{"formula": "CrFeB8", "sg": "P2/m", "case": "+3% uniaxial strain along [100]", "xc": "PBE", "density of states N(E) averaged over approximately EF ± 0.2 eV [states/eV per atom]": 0.246}
{"formula": "orthorhombic SiS2", "sg": "Ibam", "xc": "rev-vdW-DF2", "mean atomic volume [Å3/atom]": 24.2, "measured": "volume 24.65 Å³/atom (diffraction)"}
{"formula": "AgCdVO4", "sg": "Pnma", "case": "-1.2% [001] uniaxial strain", "xc": "SevenNet-0 (machine-learned potential)", "mean atomic volume [Å3/atom]": 14.0, "measured": "unstrained AgCdVO4 (Pnma): volume 13.29 Å³/atom (diffraction)"}
{"formula": "CuInTe2", "sg": "R-3m", "xc": "WC", "E_form [eV per atom]": -0.08, "measured": "CuInTe2 (I-42d): formation enthalpy -107.1 kJ/mol"}
{"formula": "RbKS3", "sg": "Cmc21", "xc": "PBEsol", "static dielectric constant": 7.4}
{"formula": "zinc blende AlAs", "sg": "F-43m", "case": "-0.8% (110) biaxial strain", "xc": "r2SCAN", "mean atomic volume [Å3/atom]": 22.6, "measured": "unstrained AlAs (F-43m): volume 22.67 Å³/atom (diffraction)"}
{"formula": "ordered Sn0.25Ge0.5Si0.25O2", "sg": "P2/m", "case": "+0.5% (001) biaxial strain", "xc": "PBEsol", "a [Å]": 4.446, "lattice parameter b [Å]": 2.938, "c lattice constant [Å]": 8.937, "volumetric mass density [g/cm3]": 5.975, "avg. NN distance rNN [Å]": 1.869, "minimum distance from Si to its nearest neighbors [Å]": 1.782}
{"formula": "BaPbSn2O6", "sg": "Amm2", "case": "-4.5% (100) biaxial strain", "xc": "r2SCAN", "E(ε) − E(0) [meV/atom]": 65.90, "average in-plane stress (tensile positive) [GPa]": -18.17}